Simulation summary

Al2Fe4TiHf (P4/nmm), superlattice with 2/2 periodicity by GGA-PBEsol => magnetic moment 0.22 Bohr magnetons per atom
L12 Ni3Pt by OFR2 => magnetic moment 0.63 Bohr magnetons per atom [experimental value: saturation moment per atom 0.38 μB (Cu3Au type (L1_2), ordered, annealed, ordered; extrapolated to 0 K)]
RuFeK2O6 (Fm-3m), superlattice with 1/1 periodicity by OFR2 => magnetic moment 0.36 Bohr magnetons per atom
DyKO2 (R-3m) by HSE => magnetic moment 1.25 Bohr magnetons per atom
AlTiNa2Te4 (P-3m1), superlattice with 1/1 periodicity by DFT-LDA => magnetic moment 0.11 Bohr magnetons per atom
HfTi2CrC2N2 (Cm), superlattice with 4/4 periodicity by MS-B86bl => magnetic moment 0.27 Bohr magnetons per atom
L10 CoNi (P4/mmm), 1 + 1 superlattice by r²SCAN => magnetic moment 1.28 Bohr magnetons per atom [experimental value: Co0.5Ni0.5 (alloy, Fm-3m): saturation moment per atom 1.14 μB]
Ga2Ni4FeMn (P4/mmm) by mBEEF => magnetic moment 1.09 Bohr magnetons per atom
FeAgCl3I (P1) by GGA-PBEsol => magnetic moment 0.83 Bohr magnetons per atom
Ni4Pt (I4/m) by TPSS => magnetic moment 0.59 Bohr magnetons per atom
U2AsPS2 (P4/nmm), superlattice with 2/2 periodicity by HSE => magnetic moment 0.79 Bohr magnetons per atom
Co2YGe (Cmcm) by HSE => magnetic moment 0.24 Bohr magnetons per atom
CoMnSi (Pnma) by HSE => magnetic moment 1.37 Bohr magnetons per atom
Pd4Mn2SiGe (Amm2), superlattice with 1/1 periodicity by MGGAC => magnetic moment 1.09 Bohr magnetons per atom
Ni4Co4N (I4/mmm), superlattice with 1/1 periodicity by SOGGA => magnetic moment 0.83 Bohr magnetons per atom
GaNiFe2 inverse Heusler alloy by GGA-PBEsol => magnetic moment 1.19 Bohr magnetons per atom [experimental value: saturation moment per atom 1.222 μB (inverse Heusler, Hg2CuTi type, SQUID magnetometry)]
Cu2Co8NbTa (P-4m2), superlattice with 1/1 periodicity by DFT-LDA => magnetic moment 0.37 Bohr magnetons per atom
TaAuCoCd (I-4m2) by GGA-PBEsol => magnetic moment 0.27 Bohr magnetons per atom
NiCoMn2Si2 (P21/c), superlattice with 2/2 periodicity by GGA-PBEsol => magnetic moment 0.95 Bohr magnetons per atom
GaInZnCu4Mn (P4/mmm), superlattice with 1/1 periodicity by EV93 => magnetic moment 0.44 Bohr magnetons per atom
Zn4RhCoMn2 (P4/mmm), superlattice with 1/1 periodicity by r²SCAN => magnetic moment 1.19 Bohr magnetons per atom
L12-ordered Pt3Co by r²SCAN => magnetic moment 0.78 Bohr magnetons per atom [experimental value: saturation moment per atom 0.61 μB]
NiMnN (P21212), superlattice with 2/2 periodicity by HSE (remark: doubtful) => magnetic moment 0.81 Bohr magnetons per atom
InFe2 (P-3m1) by DFT-LDA => magnetic moment 1.48 Bohr magnetons per atom
Au5Cr (Cmmm) by MS0 => magnetic moment 0.73 Bohr magnetons per atom
Ir4Ti4LuGd (P4/mmm), superlattice with 1/1 periodicity by r²SCAN => magnetic moment 0.82 Bohr magnetons per atom
Cs2MoI3Br3 (P3m1), 1 + 1 superlattice by AM05 => magnetic moment 0.22 Bohr magnetons per atom
NiMnPdCo (R-3m), superlattice with 2/2 periodicity by GGA-PBEsol => magnetic moment 0.84 Bohr magnetons per atom
FeNi4 (I4/m) by GGA-PBEsol => magnetic moment 1.02 Bohr magnetons per atom [experimental value: Fe0.2Ni0.8 (alloy, Fm-3m): saturation moment per atom 1.04 μB]
FeCoNi2 (P4/mmm) by HSE12s => magnetic moment 1.64 Bohr magnetons per atom
AgCo2 (I4/mmm) by GGA-PBEsol => magnetic moment 1.07 Bohr magnetons per atom
CrSCl (chromium sulfide chloride), 2D sheet by rVV10 => magnetic moment 1.00 Bohr magnetons per atom